K2AgPdCl6 [Fm-3m] / r2SCAN+rVV10 / mean atomic volume 24.6 Å3/atom
Tl₂PaUO₆ [Fm3̄m, no. 225] / r2SCAN+U / mean atomic volume 16.5 Å3/atom
PtSnSe [Pca21] / DFT-PBE / mean atomic volume 21.5 Å3/atom
Cs₂AgTaS₄ [Fddd, no. 70] / r2SCAN+rVV10 / mean atomic volume 31.8 Å3/atom [observed: volume 32.40 Å³/atom (diffraction)]
NiAs-type AuSn / DFT-r2SCAN / mean atomic volume 23.0 Å3/atom [observed: volume 22.35 Å³/atom (diffraction)]
Li₂BaSrN₂ [P4̄m2, no. 115] / DFT-r2SCAN / mean atomic volume 19.3 Å3/atom
Tl₃BaCl₅ [P2₁2₁2₁, no. 19] / r2SCAN+rVV10 / mean atomic volume 29.8 Å3/atom
Sr₃YV₂O₈ [Cm, no. 8] / DFT-r2SCAN / mean atomic volume 13.0 Å3/atom
Fr₂LiCeF₆ [Fm3̄m, no. 225] / r2SCAN+U / mean atomic volume 18.6 Å3/atom
Ta2BeB6 [P6/mmm], no spin / DFT-r2SCAN / mean atomic volume 8.6 Å3/atom
Ag₂PSe₃ [P312, no. 149] / r2SCAN+D4 / mean atomic volume 23.4 Å3/atom [observed: Ag2PSe3 (P212121): volume 22.54 Å³/atom (diffraction)]
GaMoF4 [I41md] / r2SCAN+U / mean atomic volume 16.2 Å3/atom